NaOsWO$_6$ (space group P2$_1$/m) by r²SCAN+rVV10 -> formation enthalpy -1.86 eV/atom
RbKO (space group Pnma) by hybrid DFT (HSE06) -> calculated VBM–CBM gap 3.75 eV
HfTa$_3$O$_6$ (space group R$\bar{3}$), spin polarization neglected by DFT (PBE) -> formation enthalpy -2.63 eV/atom
Gd$_2$TeSe$_2$ (space group Immm) by r²SCAN+rVV10 -> average volume per atom 32.7 A^3/atom
RaCuScSe$_3$ (space group Cmcm) by DD-r²SCANH with spin-orbit coupling -> calculated VBM–CBM gap 1.64 eV
BaAl2Si2O8 (space group P-3) by AFQMC on cohesion (against r²SCAN) -> AFQMC correction to the cohesive energy -0.02 eV/atom
Sr$_2$CoInO$_5$ (space group Ima2) by DFT (r2SCAN) -> formation enthalpy -2.21 eV/atom
GdP (space group Fm-3m) by DFT (r2SCAN) -> net magnetic moment μ 0.00 μB per atom
Ca$_3$La$_2$Sb$_4$ (space group P$\bar{3}$m1) by r²SCAN+rVV10 -> ρ 4.44 g/cm3, cohesive energy of the solid 4.10 eV/atom
quadruple perovskite GdCu$_3$Fe$_4$O$_{12}$ by r²SCAN+U -> shear modulus of elasticity 102 GPa, Young's modulus E 263 GPa
BeAl2O4 (space group Fd-3m), compare: structure by DFT (PBE) -> equilibrium volume V$_0$ (GGA-PBE) 8.36 A^3/atom, energy of formation calculated with the PBE functional -2.874 eV/atom; vs expt.: BeAl2O4 (Pnma): volume 8.12 Å³/atom (298 K, diffraction); BeAl2O4 (chrysoberyl, Pnma): formation enthalpy -2300.8 kJ/mol, or -3.4066 eV/atom (298.15 K)
Co$_3$CrO$_5$(OH)$_3$ (space group Pm) by DFT (r2SCAN) -> B$_0$ 220 GPa